Calculations on CuFe7Zr8F48 [C2/m] with r²SCAN+U (remark: the magnetic order is undecided) yield a largest atomic moment of 3.52 μB, a magnetisation of 0.03 T and a lead of parallel spins over the best other order of -1 meV per magnetic atom.
Calculations on Tl12Ru12O41 [I-4m2, #119] with r2SCAN (remark: the magnetic order is undecided) yield a largest atomic moment of 1.11 μB, a magnetisation of 0.00 T and a lead of parallel spins over the best other order of -33 meV per magnetic atom.
With r²SCAN+rVV10, we obtain for BiMo2O7(O3) [P2_1/m, #11] (remark: the magnetic order is undecided) a largest atomic moment of 0.30 μB, a magnetisation of 0.06 T and a lead of parallel spins over the best other order of 0.0 meV per magnetic atom.
Calculations on K5As4 [I41/a] with r²SCAN+rVV10 (remark: the magnetic order is undecided) yield a largest atomic moment of 0.06 μB and a magnetisation of 0.04 T.
Calculations on Co4Ga [P-1] with r2SCAN (remark: the magnetic order is undecided) yield a largest atomic moment of 1.83 μB, a magnetisation of 1.38 T and a size of the spin polarisation at Fermi level of 57 %.
With r2SCAN, we obtain for Mo2Ni21B6 [Fm-3m] (remark: the magnetic order is undecided) a largest atomic moment of 0.40 μB, a magnetisation of 0.02 T, a size of the spin polarisation at Fermi level of 3 % and a lead of parallel spins over the best other order of 1 meV per magnetic atom.
Calculations on FePt2Cd [I4/mmm, #139] with r2SCAN yield a largest atomic moment of 3.48 μB, a magnetisation of 0.74 T, a size of the spin polarisation at Fermi level of 4 % and a lead of parallel spins over the best other order of 94 meV per magnetic atom.
Calculations on ordered YbZr0.75Ti0.25O3 [P-1, #2] with r2SCAN (remark: the magnetic order is undecided) yield a largest atomic moment of 0.50 μB, a magnetisation of 0.00 T, a size of the spin polarisation at Fermi level of 100 % and a lead of parallel spins over the best other order of 0.0 meV per magnetic atom.
Calculations on AcMgSi [P4/nmm] with r2SCAN yield a largest atomic moment of 0.23 μB, a magnetisation of 0.11 T and a size of the spin polarisation at Fermi level of 8 %.
Calculations on KZr2Se3S [Cmcm, #63] with r²SCAN+rVV10 yield a largest atomic moment of 0.13 μB, a magnetisation of 0.03 T, a size of the spin polarisation at Fermi level of 57 % and a lead of parallel spins over the best other order of 10 meV per magnetic atom.
With r2SCAN, we obtain for Sc4NbC4 [C2/m] (remark: the magnetic order is undecided) a largest atomic moment of 0.06 μB, a magnetisation of 0.09 T and a size of the spin polarisation at Fermi level of 36 %.
Calculations on nickel titanium oxide (NiTiO3) [C2/m, #12] with r2SCAN (remark: the magnetic order is undecided) yield a largest atomic moment of 1.64 μB, a magnetisation of 0.42 T and a lead of parallel spins over the best other order of 0.0 meV per magnetic atom. Experiment gives NiTiO3 (trigonal, R-3) an ordered moment of 2.2 μB (for Ni, 4.2 K). Experiment gives NiTiO3 (R-3) a saturation moment per atom of 0.446 μB (in a saturating field, 1.5 K, pulsed-field magnetisation).
With r2SCAN, we obtain for TmCo4Sn6 [I-42m, #121] (remark: 4f moments left out) a largest atomic moment of 0.38 μB, a magnetisation of 0.07 T, a size of the spin polarisation at Fermi level of 17 % and a lead of parallel spins over the best other order of 7 meV per magnetic atom.
Calculations on Sr2NiIrO6 [Pmn2_1, #31] with r²SCAN+U yield a largest atomic moment of 1.65 μB, a magnetisation of 0.00 T and a lead of parallel spins over the best other order of -35 meV per magnetic atom.
With r2SCAN, we obtain for RhPdCu2ZnAl3 [P4mm] a largest atomic moment of 0.14 μB, a magnetisation of 0.02 T and a size of the spin polarisation at Fermi level of 9 %.
Calculations on Mn2Pt2Cu3 [C2/m] with r2SCAN yield a largest atomic moment of 3.94 μB, a magnetisation of 0.00 T, a size of the spin polarisation at Fermi level of 0.00 % and a lead of parallel spins over the best other order of -114 meV per magnetic atom.